DFT results

PBE+D3(BJ) gives Ta4MoS8 in No. 164 (+0.75% axial strain in the [0001] direction) a V/N of 17.3 Å³ per atom.
r2SCAN+SOC gives CuAu-ordered Ga2AsSb in P-4m2 (+1.2% biaxial strain in the (001) plane) a V/N of 26.1 Å³ per atom.
As measured, Bi (R-3m) has a volume of 35.07 Å³/atom (78 K, diffraction). PET-OMAD-S (machine-learned potential) predicts that rhombohedral Bi in No. 166 has a V/N of 34.4 Å³ per atom.
PBE gives TaNbO5 in P2/m a V/N of 17.8 Å³ per atom.
PBE gives LaYScAlO6 in No. 146 (+1.6% isotropic strain within the (10-10) plane) a V/N of 12.3 Å³ per atom.
GFN1-xTB (tight binding) gives Ga3AlAs4 in No. 160 (+4.5% axial strain in the [1-100] direction) a V/N of 23.9 Å³ per atom.
PET-MAD-S 1.6 (machine-learned potential) predicts that Si4GeC3 in P-43m (-3% biaxial strain in the (001) plane) has a V/N of 12.0 Å³ per atom.
PBE gives SrPb2Zr3O9 in No. 38 a V/N of 15.0 Å³ per atom.
r²SCAN predicts that TaAs in No. 194 has a V/N of 17.3 Å³ per atom.
r2SCAN+rVV10 predicts that Zr2Se3S in Cm has a V/N of 25.0 Å³ per atom.
PET-OMat-S (machine-learned potential) predicts that AgCu2Sn in No. 216 (pressurized to 16 GPa) has a V/N of 14.5 Å³ per atom.
PBEsol predicts that AgCuAu in No. 107 (pressurized to 16 GPa) has a V/N of 13.9 Å³ per atom.
PBEsol predicts that rhombohedral Ba2BiTaO6 has a V/N of 15.6 Å³ per atom.
Stillinger-Weber (force field) predicts that CdHgZnS3 in No. 156 (+1% isotropic strain within the (0001) plane) has a V/N of 23.4 Å³ per atom.
PBE+U predicts that NaMnSiO4 in No. 62 has a V/N of 11.5 Å³ per atom.
r²SCAN predicts that TaWMoN3 in No. 146 (+0.75% isotropic strain within the (0001) plane) has a V/N of 10.4 Å³ per atom.
LDA gives Sn4S5Se3 in No. 8 (ordered, space group Cm, 46% unlike pairs) a V/N of 23.0 Å³ per atom.
PBE gives MoFeB2 in No. 109 a V/N of 9.4 Å³ per atom.
When BaFCl (P4/nmm) at ambient pressure is measured, the volume is 23.25 Å³/atom (diffraction). r²SCAN predicts that matlockite-type BaFCl in No. 129 (pressurized to 2 GPa) has a V/N of 22.4 Å³ per atom.
MACE-MPA-0 (machine-learned potential) gives SrB6 in Pm-3m a V/N of 10.4 Å³ per atom.
When MgTe (P63mc) is measured, the volume is 32.42 Å³/atom (diffraction). PET-OMAD-S (machine-learned potential) predicts that B1 MgTe has a V/N of 25.7 Å³ per atom.
MACE-MPA-0 (machine-learned potential) predicts that Pb2Sn4S3Se3 in No. 10 (-0.8% isotropic strain within the (001) plane) has a V/N of 27.1 Å³ per atom.
PBE gives AlRhCu2 in No. 123 a V/N of 12.9 Å³ per atom.
rev-vdW-DF2 predicts that ZrHf3S4Se4 in No. 156 has a V/N of 23.8 Å³ per atom.
LAK gives YSc2N3 in No. 139 a V/N of 12.9 Å³ per atom.
PBE predicts that Ba4OBr6 in No. 186 (-1.5% axial strain in the [0001] direction) has a V/N of 34.9 Å³ per atom.
Measurements on unstrained CoB (Pnma) find a volume of 7.86 Å³/atom (diffraction). PBEsol predicts that CoB in No. 62 (+2% axial strain in the [100] direction) has a V/N of 7.6 Å³ per atom.
MS2 gives Ge3C in No. 115 a V/N of 16.9 Å³ per atom.
PBEsol gives Pb2RuTaO6 in No. 123 (+2% axial strain in the [001] direction) a V/N of 12.9 Å³ per atom.
SevenNet-l3i5 (machine-learned potential) gives Mg2Hg3O5 in No. 44 a V/N of 15.9 Å³ per atom.
rev-vdW-DF2 gives SrPbAsI in No. 160 a V/N of 34.6 Å³ per atom.
PBEsol predicts that Ni3Sn2Bi2 in No. 12 (-2% isotropic strain within the (010) plane) has a V/N of 18.5 Å³ per atom.